Calculated properties

PtPdScY in Amm2 | PET-OMat-S (machine-learned potential) | ΔEf: -1.05 eV/atom
Ga2Ca2S5 in P-3m1 | HSE06+D3 | density ρ: 3.080 g cm⁻³ | average nearest-neighbor distance ⟨dNN⟩: 2.416 angstrom | lattice parameter along the a axis: 3.844 angstrom | c-axis length: 16.00 angstrom | average nearest-neighbor distance at the 6-coordinate Ca site: 2.760 angstrom
Hf3Si2 in P4/mbm, biaxial ε∥ = -2%, (110) plane | DFT-PBEsol | average DOS within approximately ±0.2 eV of the Fermi level: 0.667 states/eV per atom | energy difference ΔE with respect to the unstrained lattice: 12.64 meV per atom | mean in-plane normal stress in the tension-positive convention: -6.027 GPa
BiNiIn2AgSb in C2 | DFT-PBEsol | theoretical energy band gap: 0.00 eV
cubic perovskite barium zirconium oxide | DFT-HSE06 | theoretical energy band gap: 4.71 eV; vs experiment: band gap = 5.0 eV (perovskite, powder, optical spectroscopy)
Al7As4Sb3 in R3m | M11-L | directionally averaged hole effective mass (harmonic mean): 0.408 m_0
Hg2NiCo in P4/mmm | PET-OMat-S (machine-learned potential) (remark: not the ground state; without LO-TO splitting) | highest Γ-point phonon frequency: 175 1/cm
Pt3SSe2Te3 in P3m1, +2% uniaxial strain along [1-100] | rVV10 (remark: doubtful) | average DOS within approximately ±0.2 eV of the Fermi level: 0.357 states/eV per atom
In7Au4Sb in P-43m | PET-OMAD-S (machine-learned potential) | B0: 70 GPa
Sc8CoIr in P-1 | DFT-r2SCAN | mean nearest-neighbour (NN) distance of iridium for a coordination number of 8: 2.746 angstrom
GaSc4PS2 in P2/m | DFT-PBEsol | ΔEf: -1.52 eV/atom
CsMgZn3As3 in Pmm2 | DFT-r2SCAN | ΔEf: -0.52 eV/atom
CaScCu2Si2 in P-3m1, on the lattice of CaScCu2Ge2 | DFT-HSE06 (remark: without LO-TO splitting) | highest Γ-point phonon frequency: 309 1/cm
Li2TiF6 (lithium hexafluorotitanate) in P-31m, shear strain of +1.12% between the [0001] and [1-100] directions | DFT-r2SCAN | average nearest-neighbor distance ⟨dNN⟩: 1.904 angstrom | shortest Li nearest-neighbour distance: 1.993 angstrom | longest Li–neighbour distance in the first coordination sphere: 2.025 angstrom
MgZn3Ge2O8 in R-3m | DFT-HSE06 | directionally averaged hole effective mass (harmonic mean): 1.172 m_0 | mixing enthalpy with respect to Fd-3m Mg2GeO4 and Fd-3m Zn2GeO4: -2.201 meV per atom
SrLi2Te2 in P-3m1 | mBEEF | electron effective mass: 0.62 m_0